HSE gives Co$_2$B (dicobalt boride) (P6$_3$/mmc) a heat of formation of 0.06 eV atom⁻¹. GGA-PBEsol gives CrMg$_2$O$_6$Sc (C2/m) a heat of formation of -2.54 eV atom⁻¹. GGA-PBEsol predicts that AlIn$_2$Sb$_3$ (Cm) has a heat of formation of -0.07 eV atom⁻¹. HSE06+D3(BJ) predicts that ordered Mg$_{0.5}$Zn$_{1.5}$SnO$_3$ (P4mm) (remark: doubtful: it includes the strain energy of another functional's geometry) has a heat of formation of -1.35 eV atom⁻¹. GGA-PBEsol gives CrO$_4$Rb$_3$ (I-42m) a heat of formation of -1.84 eV atom⁻¹. r2SCAN+SOC predicts that CSiTi$_3$ (Cmcm) has a heat of formation of -0.90 eV atom⁻¹. GGA-PBEsol gives Al$_4$FeRh$_2$ (I4/mmm) a heat of formation of -0.70 eV atom⁻¹. LDA gives C15 TaV$_2$ a heat of formation of -0.10 eV atom⁻¹. HSE predicts that ordered CdSe$_{0.125}$Te$_{0.875}$ (R3m) (remark: doubtful: it includes the strain energy of another functional's geometry) has a heat of formation of -0.60 eV atom⁻¹. r²SCAN gives ordered Mo$_{0.5}$W$_{0.5}$Ge$_2$ (F222) a heat of formation of 0.14 eV atom⁻¹. mBEEF gives C$_2$HgN$_2$Se$_2$ (Cmce) (remark: doubtful: it includes the strain energy of another functional's geometry) a heat of formation of 0.65 eV atom⁻¹. r²SCAN gives Fe$_4$NiPt$_3$ (Pmmm) a heat of formation of -0.29 eV atom⁻¹. GGA-PBEsol gives La4AgPdSn8 (Cm) a heat of formation of -0.71 eV atom⁻¹. LDA gives Ag$_5$Ni (Cmmm) (remark: doubtful: it includes the strain energy of another functional's geometry) a heat of formation of 0.16 eV atom⁻¹. HSE predicts that Cr6O (P-31m) (remark: doubtful: the reference from which the result counts may be unsound) has a heat of formation of 0.95 eV atom⁻¹. MACE-MPA-0 (machine-learned potential) gives InPd (Pm-3m) a heat of formation of -0.51 eV atom⁻¹. In experiments on it, the formation enthalpy is -122.8 kJ/mol (powder, 320 K, liquid-tin solution calorimetry).